First-principles data

Sc7Cl10 (heptascandium decachloride) (C2/m)
functional: vdW-DF-C09
electronic DOS in a window of about ±0.4 eV centered on the Fermi energy: 0.515 states/eV per atom

ordered W0.5Mo0.5Si2 (Cmme), Ge_Si center (next to 1 Mo, 5 Si and 4 W), 12.5% Ge
functional: r2SCAN meta-GGA
electronic DOS in a window of about ±0.4 eV centered on the Fermi energy: 0.101 states/eV per atom

Ca2PbO4 (calcium plumbate) (Pbam), (010) surface, 14.9 Å film
functional: PBE+D3
computed energy gap: 1.5 eV
expt.: Ca2PbO4 (Pbam): optical gap = 2.94 eV (from a Tauc plot, at an unstated temperature, by diffuse reflectance, on a powder)

4H-Ag (P63/mmc)
functional: GGA-PBEsol
remark: doubtful
electronic DOS in a window of about ±0.4 eV centered on the Fermi energy: 0.271 states/eV per atom

AgInSe2 (silver indium selenide) (P4/nmm), (100) surface, 7.9 Å film
functional: PBE+D3(BJ)
remark: doubtful: it includes the strain energy of another functional's geometry
surface energy per unit area: 0.7 J/m²

lanthanum osmium silicide (LaOs2Si2) (I4/mmm), (100) surface, 6.3 Å film
functional: WC
remark: doubtful: it includes the strain energy of another functional's geometry
surface energy per unit area: 2.4 J/m²

PbSnSSe (R3m), V_S⁰ center, 28-atom cell
functional: AM05
computed highest occupied to lowest unoccupied eigenvalue gap: 0.196 eV

ordered Si0.5Sn0.25Ge0.25 (P-4m2), Li_i⁰ center, 32-atom cell, from the pure elements
functional: optB86b-vdW
remark: doubtful: it includes the strain energy of another functional's geometry
defect formation enthalpy ΔHf: 0.0 eV

SbTe (P-3m1), (10-10) surface, 12.4 Å film
functional: GGA-PBEsol
surface energy per unit area: 0.5 J/m²

intermetallic Ti2CdPb (I4/mmm), V_Pb⁰ center, 32-atom cell
functional: GGA-PBE
average displacement of first-nearest-neighbor atoms away from the defect site: -0.071 Å
maximum host-atom displacement Δr_max: 0.214 Å

Cs2LiInCl6 (Fm-3m)
functional: GGA-PBEsol
mean electronic dielectric constant ε∞: 3.218
long-wavelength index of refraction (isotropic average): 1.794
optical anisotropy Δn (ne − no): 0.000

FePb2TaO6 (Fm-3m)
functional: BLYP
formation energy: -1.9 eV per atom